First-principles data

Formula & Space group & System & Theory & Remark & Result & lab value \\
\hline
rhombohedral Pt$_{3}$Se$_{4}$S$_{2}$ & R3 & under biaxial strain of +1% in the (0001) plane & PBE & - & theoretical E$_{gap}$ 0.00 eV & - \\
cubic perovskite PbTiO$_{3}$ & - & relaxed from Pm-3m & PBEsol & - & wavenumber of the lowest-lying optical phonon at the Brillouin zone centre (negative if imaginary) -149.7 cm-1; direction-averaged optical dielectric constant 8.644 & PbTiO3 (P4mm): electronic permittivity = 7 (300 K) \\
orthorhombic Ba$_{4}$BiSb & Cmmm & - & PBE & - & formation energy -0.82 eV atom⁻¹ & - \\
orthorhombic AlCoPtNi & Pmmm & - & MS2 & doubtful: it includes the strain energy of another functional's geometry & formation energy -0.54 eV atom⁻¹ & - \\
pyrochlore Lu2Hf2O7 & Fd-3m & - & MACE-MPA-0 (machine-learned potential) & - & mean atomic volume 12.7 Å3/atom & - \\
tetragonal RbKH$_{2}$ & P4/mmm & - & PBE+SOC & - & wavenumber of the lowest-lying optical phonon at the Brillouin zone centre (negative if imaginary) 69.49 cm-1 & - \\
tetragonal Ru$_{7}$Ni & P4/mmm & - & PET-OMat-S (machine-learned potential) & - & formation energy 0.47 eV atom⁻¹ & - \\
MgHg3Te4 & Pm & - & SevenNet-0+D3(BJ) (machine-learned potential) & - & formation energy -0.27 eV atom⁻¹ & - \\
NiCdSn8 & C222 & - & PBEsol & - & DOS within ~0.2 eV of E$_{F}$ 0.477 states/eV per atom & - \\
trigonal Te & P3121 & +2.4% biaxial strain in the (0001) plane, other dimensions held & PBE+D3(BJ) & without LO-TO splitting & highest-frequency Γ mode without LO–TO splitting 127 cm-1 & unstrained Te (trigonal, P3121): highest zone-centre phonon = 140 cm⁻¹ (300 K, Raman scattering) \\
cubic RuSi & P2$_{1}$3 & keeping the CoSi lattice & PBEsol & - & average nearest-neighbor distance 2.275 Å; ⟨d⟩ from the Ru site to its 13 NNs 2.510 Å & - \\
In2PAs & Pmn21 & - & r2SCAN+D3(BJ)-ATM & - & mean atomic volume 26.8 Å3/atom & - \\